DFT results

Formula; Symmetry; Case; Method; Result; lab value
NaFe4Sb12; P4/mmm, no. 123; -; DFT-r2SCAN; calculated VBM–CBM gap 0.00 eV; NaFe4Sb12 (Im-3): band gap = 0 eV (a metal, no gap)
Ba2Sr3Si7; P-62m; (11-21) surface; DFT-r2SCAN; E_surf 0.64 J/m²; -
V5Fe10Ga4Ge; I4/m, no. 87; (310) surface plane; DFT-r2SCAN; E_surf 2.31 J/m²; -
Nb8Si; C2/m, no. 12; -; DFT-r2SCAN; formation energy per atom -0.18 eV per atom; -
Sr2Cu3Co2N3; Pc, no. 7; -; DFT-r2SCAN; "theoretical density 6.10 g/cc; decomposition energy (negative if stable) 62 meV per atom; E_coh 4.22 eV per atom; electronic density of states at the Fermi level N(EF) 0.16 per eV per atom"; -
Fe2GaVO6; P1, no. 1; -; r²SCAN+U; B0 168 GPa; -
MgAuInS2; C2/m; -; r²SCAN+rVV10; "theoretical density 6.68 g/cc; E_coh 3.82 eV per atom; electronic density of states at the Fermi level N(EF) 0.096 per eV per atom"; -
manganese trifluoride; P2_12_12_1, no. 19; -; r²SCAN+U; cell volume per atom 12.5 Å3/atom; MnF3 (C2/c): volume = 12.55 Å³/atom (diffraction)
MnCo3; Pm-3m, no. 221; double counting: fixed, bands: pbesol, kelvin: 600; PBEsol+DMFT at 600 K with a fixed double counting, paramagnetic; "paramagnetic DMFT band gap 0.0 eV; DMFT mass enhancement 2.63; DMFT Sommerfeld coefficient Cel/T per formula unit 50.1 mJ/(mol K²); maximum persistent local magnetic moment along one axis in the paramagnetic state (DMFT) 1.82 μ_B; largest DMFT instantaneous local moment m_inst along the spin quantisation axis 2.63 μ_B"; -
Hf2GeN4; Pmma; -; PET-MAD, harmonic, on a structure that the potential relaxed and DFT didn't; "frequency of the softest zone-centre optic mode with a machine-learning interatomic potential (negative when imaginary) 78 1/cm; highest Γ-point phonon frequency without LO-TO splitting (machine-learning potential) 806 1/cm; phonon ω_min over cell-doubling q (ML potential, < 0 if imaginary) 34 1/cm; frequency of the most unstable phonon mode with a machine-learned interatomic potential (negative, or 0 if all modes are stable) 0 1/cm; highest phonon wavenumber calculated with a machine-learning force field 826 1/cm; MLIP-predicted mean phonon wavenumber 395 1/cm"; -
SrCuZnF7; Pnma, no. 62; -; DFT-r2SCAN; "maximum local moment m_max 1.20 μ_B; magnetisation μ0M 0.00 T; lowest energy among non-FM spin configurations, referenced to FM -4 meV per magnetic atom"; -
Sb2B4O8(C2O4); C2/c, no. 15; -; r²SCAN+rVV10; formation energy per atom -1.89 eV per atom; -
Sc3MoN5; R-3m, no. 166; -; DFT-r2SCAN; calculated Eg^dir 1.00 eV; -
Ba4CaScRuMoO12; Pmmn; -; r²SCAN+U+rVV10; formation energy per atom -2.91 eV per atom; -
Sc2IrO5; C2/c, no. 15; -; DFT-HSE06; total magnetic moment per atom 0.00 μB per atom; -
MnCo7Ga3Al3; R3; -; DFT-r2SCAN; "maximum local moment m_max 3.41 μ_B; magnetisation μ0M 0.00 T; absolute value of the spin polarization at EF 0.00 %; lowest energy among non-FM spin configurations, referenced to FM -6 meV per magnetic atom"; -
Mg3O2(TeO3); P2_1, no. 4; -; r²SCAN+rVV10; cell volume per atom 12.3 Å3/atom; -
AlSi4C4N; R3m, no. 160; -; DFT-r2SCAN; "theoretical density 3.23 g/cc; decomposition energy (negative if stable) 29 meV per atom; E_coh 6.29 eV per atom"; -
BiCu3SnS4; P1, no. 1; -; r²SCAN+rVV10; formation energy per atom -0.36 eV per atom; -
La2FeIrO6; P2_1/c, no. 14; start: r²SCAN; spin-polarised G0W0@r²SCAN; energy of the lowest unoccupied d state above the CBM (G0W0 from r2SCAN) 0.00 eV; -
MoMn; Fd-3m; (210) surface; DFT-PBEsol; work function Φ 4.32 eV; -
WSb2Se5; P3, no. 143; -; r²SCAN+rVV10; cell volume per atom 25.3 Å3/atom; -
Tc2Al; I4/mmm; (107) surface; DFT-r2SCAN; work function Φ 4.08 eV; -
TiAu6; Pnma, no. 62; -; DFT-r2SCAN; "theoretical density 16.98 g/cc; decomposition energy (negative if stable) 11 meV per atom; E_coh 3.81 eV per atom; electronic density of states at the Fermi level N(EF) 0.37 per eV per atom"; -